First-principles data

Formula & Space group & Case & lab value & Theory & Result \\
\hline
In$_{6}$PAs$_{5}$ & P3m1 & - & - & PBEsol & theoretical density 5.449 g/cm3; average nearest-neighbor distance ⟨d$_{NN}$⟩ 2.614 Å; lattice constant a 4.284 Å; lattice constant c 20.98 Å; average distance from the In site to its 4 nearest neighbors 2.624 Å \\
ferberite (FeWO$_{4}$) & - & no spin & FeWO4 (P2/c): volume = 11.13 Å³/atom (diffraction) & PBEsol & V/N 9.8 Å3/atom \\